First-principles data

Bi2RuAlO6 [P4/mmm]
functional: SevenNet-0 (machine-learned potential)
lowest zone-centre optic mode frequency (negative when imaginary): -249.2 cm⁻¹

MgCu2ZnO4 [P3m1]
functional: SevenNet-0 (machine-learned potential)
lowest zone-centre optic mode frequency (negative when imaginary): 48.51 cm⁻¹

In2AlP3 [P-3m1]
functional: PET-OMAD-S (machine-learned potential)
lowest zone-centre optic mode frequency (negative when imaginary): 90.20 cm⁻¹

KVO2S [P4mm]
functional: PET-OMat-S (machine-learned potential)
lowest zone-centre optic mode frequency (negative when imaginary): -233.9 cm⁻¹

ordered Hg0.5Zn0.5Se [P3m1]
functional: DFT-LDA
lowest zone-centre optic mode frequency (negative when imaginary): 30.33 cm⁻¹

fluorite-type CoSi2 [Fm-3m], -1% biaxial strain in the (001) plane
functional: GFN1-xTB (tight binding)
lowest zone-centre optic mode frequency (negative when imaginary): 293.3 cm⁻¹

AlBNSb [P3m1]
functional: rev-vdW-DF2
lowest zone-centre optic mode frequency (negative when imaginary): -48.87 cm⁻¹

Al3As2Sb [P3m1]
functional: PET-MAD-S 1.6 (machine-learned potential)
lowest zone-centre optic mode frequency (negative when imaginary): 54.97 cm⁻¹

ordered In0.75Al0.25Sb0.25As0.75 [P3m1]
functional: PBE+D3
lowest zone-centre optic mode frequency (negative when imaginary): 31.03 cm⁻¹

CuAu-I ordered In0.5Ga0.5As [P-4m2]
functional: r2SCAN meta-GGA
lowest zone-centre optic mode frequency (negative when imaginary): 70.88 cm⁻¹

SbNbS4 [I-4]
functional: MACE-MPA-0 (machine-learned potential)
lowest zone-centre optic mode frequency (negative when imaginary): -26.81 cm⁻¹

rutile SnO2 [P42/mnm], +3% biaxial strain in the (001) plane
functional: MACE-MPA-0 (machine-learned potential)
lowest zone-centre optic mode frequency (negative when imaginary): 132.8 cm⁻¹

CdZnO2 [P-4m2]
functional: r²SCAN+D3(BJ)-ATM
lowest zone-centre optic mode frequency (negative when imaginary): 95.64 cm⁻¹

HfO2 [I41/amd], on the lattice of TiO2
functional: DFT (PBE)
lowest zone-centre optic mode frequency (negative when imaginary): -150.3 cm⁻¹
direction-averaged optical dielectric constant: 4.176
mean long-wavelength refractive index: 2.043
birefringence (n_e − n_o): -0.061
observed: unstrained HfO2 (phase not stated): electronic permittivity = 4 (from refractive index squared), refractive index = 1.95 (infrared)

marcasite-type RuAs2 [Pnnm], +2.4% biaxial strain in the (001) plane
functional: DFT (PBEsol)
lowest zone-centre optic mode frequency (negative when imaginary): 124.1 cm⁻¹

NbSe2, nanosheet, +2.4% biaxial strain in its plane
functional: r2SCAN meta-GGA
lowest zone-centre optic mode frequency (negative when imaginary): 122.3 cm⁻¹

LiGaO2 [Pna21]
functional: DFT (PBEsol)
lowest zone-centre optic mode frequency (negative when imaginary): 123.3 cm⁻¹
direction-averaged optical dielectric constant: 3.330
mean long-wavelength refractive index: 1.825
observed: electronic permittivity = 2.931 (along b, ellipsometry), refractive index = 1.707 (single crystal, at 1600 nm, least principal value)

MgAuF3 [Pm-3m]
functional: DFT (PBEsol)
lowest zone-centre optic mode frequency (negative when imaginary): 61.42 cm⁻¹

ordered Mg0.25Zn0.75Se [Pm-3m]
functional: SevenNet-l3i5 (machine-learned potential)
lowest zone-centre optic mode frequency (negative when imaginary): -67.83 cm⁻¹

FeSe, nanosheet, -1.5% biaxial strain in its plane
functional: DFT (PBE)
remark: doubtful
lowest zone-centre optic mode frequency (negative when imaginary): 143.5 cm⁻¹

Al2PBr [P4/mmm]
functional: SevenNet-0 (machine-learned potential)
lowest zone-centre optic mode frequency (negative when imaginary): -267.0 cm⁻¹

SnZnO2 [P21/m]
functional: PBE+D3(BJ)
lowest zone-centre optic mode frequency (negative when imaginary): 64.57 cm⁻¹

LaAl2Ge2 [P-3m1], +1.5% biaxial strain in the (0001) plane
functional: DFT (PBEsol)
lowest zone-centre optic mode frequency (negative when imaginary): 98.55 cm⁻¹

Pt3Te2, nanosheet, +2% biaxial strain in its plane
functional: PET-OMat-S (machine-learned potential)
lowest zone-centre optic mode frequency (negative when imaginary): -43.46 cm⁻¹

WNb2 [P-3m1]
functional: DFT-LDA
lowest zone-centre optic mode frequency (negative when imaginary): 151.0 cm⁻¹

Sc2GaN3 [P-3m1], -2.4% uniaxial strain along [11-20]
functional: PET-MAD-S 1.6 (machine-learned potential)
lowest zone-centre optic mode frequency (negative when imaginary): 83.31 cm⁻¹

ordered AlTe0.5Se0.25S0.25 [P3m1]
functional: MACE-MPA-0+D3(BJ) (machine-learned potential)
lowest zone-centre optic mode frequency (negative when imaginary): 23.07 cm⁻¹

double perovskite Sr2GaTaO6 [Fm-3m], +3% biaxial strain in the (110) plane, other dimensions held
functional: PET-OMat-S (machine-learned potential)
lowest zone-centre optic mode frequency (negative when imaginary): -91.53 cm⁻¹

half-Heusler LuNiSb [F-43m], +1.2% biaxial strain in the (111) plane
functional: MACE-MPA-0 (machine-learned potential)
lowest zone-centre optic mode frequency (negative when imaginary): 150.2 cm⁻¹

Hf2Au [I4/mmm], +4.5% biaxial strain in the (001) plane, other dimensions held
functional: DFT (PBE)
lowest zone-centre optic mode frequency (negative when imaginary): 50.13 cm⁻¹

InAl4P5 [R3m], -1% uniaxial strain along [0001]
functional: DFT (PBE)
lowest zone-centre optic mode frequency (negative when imaginary): 53.18 cm⁻¹
direction-averaged optical dielectric constant: 8.581
mean long-wavelength refractive index: 2.929

CsAgO [I4/mmm], started as I-4m2
functional: DFT (PBEsol)
lowest zone-centre optic mode frequency (negative when imaginary): 34.21 cm⁻¹
direction-averaged optical dielectric constant: 4.013
mean long-wavelength refractive index: 2.003